Simulation summary

Formula	Symmetry	System	Functional	Remark	Result	experiment
hexagonal SrBaH3NSe6	P-62c, no. 190	-	PBE	-	mean atomic volume 23.8 Å³ per atom	-
wurtzite ZnTe	P63mc, no. 186	(10-10) slab, 7.4 Å thick layer	PBE+D3(BJ)	doubtful: it includes the strain energy of another functional's geometry	specific surface energy 0.46 J/m²	ZnTe (F-43m): surface energy = 0.56 J/m² ((110) face, fracture energy, fracture experiments)
Al3GaIn2Te6	-	nanosheet	PBE	doubtful	EA 3.45 eV	-
MgCu4Sn	F-43m	Bi substituting for Sn, 1 in 4	PBE	-	density of electronic states g(E) within roughly 0.4 eV on either side of the Fermi level 0.204 states/eV per atom	-
orthorhombic Ni2Pd3PtSi3	Amm2, no. 38	-	MACE-MPA-0 (machine-learned potential)	-	mean atomic volume 13.4 Å³ per atom	-
monoclinic BiCoMnSb3	Pm, no. 6	-	SevenNet-l3i5 (machine-learned potential)	-	formation enthalpy -0.05 eV per atom	-
monoclinic Os2P2NCl	Pc, no. 7	-	PBE	-	calculated direct band gap 0.487 eV	-
GeSe	-	nanosheet	HSE06@PBE	-	calculated widest gap in the density of states around EF 1.634 eV; calculated HOMO-LUMO gap 1.634 eV	-
cubic Zn3MgO4	P-43m, no. 215	neutral Cu_{i}, 32 atoms/cell	PBE	-	largest atomic shift in the host crystal 0.826 Å	-
tetragonal Be2CaGe2	P4/nmm, no. 129	-	PBE	-	lattice parameter a 4.042 Å; c-axis lattice parameter 9.890 Å	a = 4.02, c = 9.92 Å (diffraction)
orthorhombic ZnSn2MgO4	Cmmm, no. 65	-	WC	-	formation enthalpy -1.34 eV per atom	-
monoclinic W2GeSi3	P2/m, no. 10	-	PBEsol	-	density of electronic states g(E) within roughly 0.4 eV on either side of the Fermi level 0.162 states/eV per atom	-
cubic Ga4ZnMgO8	F-43m, no. 216	-	WC	-	electron effective mass 0.26 m₀	-
orthorhombic AlGaAs2	Pmn21, no. 31	(100) slab, 8.0 Å thick layer	LDA	doubtful: it includes the strain energy of another functional's geometry	specific surface energy 0.84 J/m²	-
cubic BiPtY	F-43m, no. 216	Cu_{Pt}, x_Cu = 25%	LDA	-	lattice parameter a 6.582 Å; average of the 8 shortest interatomic distances from the doping site 2.830 Å; volume change per atom -0.954 %	-
NiPtCoMn	-	(110) thin film, film thickness ~8 Å, plane indexed on the ordered lattice, W replacing the outermost Mn atoms	PBEsol	-	net magnetic moment μ 0.78 μ_B/atom	-